compound	space group	case	theory	remark	result	experiment
Ge2TeSe	#166	-	G0W0 with spin-orbit coupling	-	calculated band gap 0.42 eV	-
InSiTe3	#162	Cu(i)	the study of a defect (r2SCAN+rVV10, against HSE06's band edges)	-	defect's formation energy in mid-gap, under the growth that favours it 0.59 eV; interstitial's formation energy in mid-gap, from its element 0.51 eV	-
YCuO3	#62	-	r2SCAN	-	shear modulus 67 GPa; Young's modulus 172 GPa	-
cubic indium monophosphide	#216	-	r2SCAN	-	formation energy -0.38 eV/atom	formation enthalpy = -75 kJ/mol (298 K, thermochemical tables)
CdZnSe2	P-4m2	-	DD-RSH-CAM with spin-orbit coupling	-	calculated band gap 2.24 eV	CdZnSe2 (alloy, F-43m): band gap = 2.1 eV (experimental value quoted from Adachi's 2009 compilation)
Hg2SnSiP4	#82	-	the study of doping limits (r2SCAN, against HSE06's band edges)	-	p-type doping limit above the valence-band top 0.44 eV; n-type doping limit below the conduction-band bottom -0.19 eV	-
Ti16Fe31Ga16	#217	treated as non-magnetic	r2SCAN	-	formation energy -0.13 eV/atom	-
ErPt7	Fm-3m	-	r2SCAN	4f moments left out	magnetic moment 0.00 μB/atom	-